OFR2 gives Sn2AlNbO6 (Pmm2) (remark: doubtful: it includes the strain energy of another functional's geometry) a ΔH_f of -2.16 eV/atom.
GGA-PBEsol predicts that CoCu2In2 (P3m1) (at 8 GPa) has a lattice parameter a of 4.053 Å, a unit cell dimension c of 5.242 Å, a density of 9.255 g/cm³, an average nearest-neighbor distance of 2.472 Å, a shortest In nearest-neighbour distance of 2.501 Å and a first-shell In bond distance (max.) of 2.998 Å.
M06 predicts that tetragonal ordered AlP₀.₆Sb₀.₄ (I4̄m2, No. 119) has a calculated VBM–CBM gap of 2.19 eV.
GGA-PBEsol gives GaPOS3 (P1) (remark: without LO-TO splitting) a highest phonon wavenumber at q = 0 (without LO–TO splitting) of 948 1/cm.
GGA-PBEsol gives hexagonal Cu₂Pt₃Ba (P6/mmm, No. 191) an elastic stiffness c33 of 247.7 GPa, an elastic stiffness c44 of 62.84 GPa, a free-carrier plasma energy averaged over all directions of 3.546 eV, an in-plane Drude plasma frequency of 3.554 eV, an unscreened plasma frequency along c of 3.530 eV and a ρ_0λ averaged over transport directions of 19.97 10⁻¹⁶ Ω m².
r²SCAN gives HfSc3Ti4P4 (I4mm) a density of 5.302 g/cm³, an average nearest-neighbor distance of 2.645 Å, a lattice parameter a of 5.256 Å, a unit cell dimension c of 14.25 Å, a mean interatomic distance between scandium and its 5 nearest neighbouring atoms of 2.731 Å and a mean interatomic distance between hafnium and its 5 nearest neighbouring atoms of 2.726 Å.
SCAN predicts that orthorhombic CdMg₃Ba₂Sb₄ (C222, No. 21) (remark: doubtful: it includes the strain energy of another functional's geometry) has a mixing energy relative to BaMg₂Sb₂ and BaCd₂Sb₂ in the I4/mmm structure of -7.029 meV per atom.
r²SCAN+SOC gives orthorhombic ordered MgSe₀.₂₅Te₀.₇₅ (Cmmm, No. 65) a calculated E_g^dir of 0.726 eV.
PET-OMAD-S (machine-learned potential) gives monoclinic iron arsenic sulfide (P2₁/c, No. 14) (at a pressure of 3 GPa) an incompressibility of 162 GPa. As measured, FeAsS (P21/c) has a bulk modulus of 123 GPa (powder, synchrotron X-ray diffraction in a diamond anvil cell to 28.2 GPa).
GGA-PBEsol gives orthorhombic GaSeS (Pmna, No. 53) (remark: doubtful: it relaxed to a cell whose proportions differ from the given one's by over 8%) a total (electronic + ionic) dielectric constant of 17.4.
PET-MAD-S 1.6 (machine-learned potential) predicts that tetragonal ZnBaAsH (P4/nmm, No. 129) (remark: without LO-TO splitting) has a highest phonon wavenumber at q = 0 (without LO–TO splitting) of 872 1/cm.
B3LYP predicts that C40 chromium disilicide (P6₂22, No. 180) has a cell volume per atom of 11.8 Å3/atom. In the lab, it shows a volume of 12.02 Å³/atom (diffraction).
r²SCAN gives hexagonal SnNi (P6₃/mmc, No. 194) (-1.5% strain applied along the [0001] axis) a lattice parameter a of 3.965 Å, a unit cell dimension c of 4.967 Å, a density of 8.711 g/cm³, an average nearest-neighbor distance of 2.544 Å, a shortest Sn nearest-neighbour distance of 2.604 Å and a first-shell Sn bond distance (max.) of 2.604 Å. When unstrained SnNi (NiAs type, P63/mmc) is measured, a = 4.048, c = 5.123 Å.
r²SCAN+SOC predicts that trigonal Zn₂Cu₃Sb (P3̄m1, No. 164) has a ΔH_f of 0.11 eV/atom.
PET-OMAD-S (machine-learned potential) gives hexagonal AlTa₂ZrC₂ (P6₃/mmc, No. 194) a ΔH_f of -0.72 eV/atom.
rVV10 gives L12 Cu₃Fe (remark: not the ground state) a near-Fermi-level density of states (DOS, window half-width ≈ 0.2 eV) of 1.474 states/eV per atom, a mean Fermi speed of 1.677 10⁵ m/s, a near-E_F spin polarization of -84.46 %, a Hill-averaged shear modulus G_H of 23.32 GPa, a Young's modulus E in the Hill approximation of 66.27 GPa and an elastic stiffness c11 of 160.5 GPa.